DFT results

According to PBE0-1/3, CaSbSe3 in R-3 (at the lattice parameters of CaSbS3) has a calculated smallest direct gap of 3.293 eV. At the PBEsol level, TaCo6Ti5 in Cmmm (at 20 GPa) shows a volume of 11.7 Å³ per atom. According to MACE-MPA-0 (machine-learned potential), MnGa2Se4 in I-4 (+1% uniaxial strain parallel to [001]) has an energy relative to the unstrained cell of 0.264 meV/atom and a uniaxial stress, positive in tension of 0.336 GPa. At the PBEsol level, ilmenite-type MnGeO3 in R-3 (-1.5% (0001) biaxial strain) shows a volume of 10.3 Å³ per atom. When unstrained MnGeO3 (Pbca) is measured, the volume is 12.20 Å³/atom (diffraction). At the evGW0@PBEsol level, RuO4 in C2/c (at 6 gigapascals) shows a calculated band gap of 4.25 eV. According to HSE03, TaNb5C3Se6 in Cm has a density of states within about 0.4 eV of the Fermi level of 0.210 states/eV per atom. According to PBEsol, CaBi2TiO6 in R3 (at 8 gigapascals) (remark: doubtful) has a mean electron effective mass of 1.28 electron masses. At the TM level, Nb2MoSe4Te2 in P3m1 (remark: doubtful: it includes the strain energy of another functional's geometry) shows a formation energy of -0.72 eV per atom. According to r²SCAN, scheelite LuVO4 (uniaxially strained by +3% along [110], zero transverse strain) has a mean distance to the nearest neighbour of 1.833 Å, a shortest distance from Lu to its first shell of neighbours of 2.322 Å and a longest distance from Lu to its first shell of neighbours of 2.373 Å. According to SevenNet-l3i5 (machine-learned potential), KVSe2O8 in C2/m has a volume of 16.1 Å³ per atom. According to rev-vdW-DF2, GeSb4Se7 in P-3m1 has a volume of 26.3 Å³ per atom. At the LDA level, Ca2Al3Ga5 in Amm2 (+3% (010) biaxial strain) shows a density of states within about 0.2 eV of the Fermi level of 0.241 states/eV per atom.